DFT results

When hexagonal AcN in P63mc is calculated with r²SCAN+rVV10, the algebraically smallest principal piezoelectric strain constant under a polar-axis field is -25.4 pC/N, the max. thickness-shear k² is 29.4 %, the largest transverse piezoelectric stress coefficient e31,f of a film clamped in plane is 1.70 C/m2 and the max. harvester FoM e31,f²/ε is 16.7 GPa.
We ran AFQMC on the volume (with the RPA's size correction and r²SCAN's curve) on monoclinic AlNbO4 and found that its B_AFQMC is 189.8 GPa and its AFQMC atomic volume is 11.73 Å³ per atom.
When rhombohedral Ba3Ru2O9 in R-3c is calculated with r²SCAN, the cell volume per atom is 14.4 Å³ per atom.
When rhombohedral FeCo3Ge(01-15) surface in R3m is calculated with r²SCAN, the specific surface energy is 1.90 J/m2.
When TiS in P63/mmc is calculated with r²SCAN, the crystal density is 4.48 g/cc, the energy relative to competing phases is 65 meV per atom, the atomisation energy per atom is 5.40 eV/atom and the DOS at the Fermi level is 0.71 per eV per atom. As measured, it has a density of 4.46 g/cm³.
When tetragonal Nb3P2 in P4/m is calculated with r²SCAN, the magnetic moment is 0.00 μB per atom.
When orthorhombic SrAu2SnS4 in I222 is calculated with r²SCAN+rVV10, the formation energy from the elements is -0.80 eV/atom.
We ran r²SCAN+U on Li4Mn3O8 in R-3m and found that its bulk modulus B_0 is 118 GPa.
When orthorhombic ZrCoSi in Pnma is calculated with r²SCAN, the cell volume per atom is 14.8 Å³ per atom.
We ran r²SCAN on monoclinic Ra3SrN2F2 in Cm and found that its formation energy from the elements is -1.83 eV/atom.
When palmierite-type Ba3Nb2O8 is calculated with HSE06, the cell volume per atom is 17.5 Å³ per atom. Experimentally, it has a volume of 17.29 Å³/atom (diffraction).
When tetragonal Zr5N4 in I4/m is calculated with r²SCAN, the cell volume per atom is 13.5 Å³ per atom.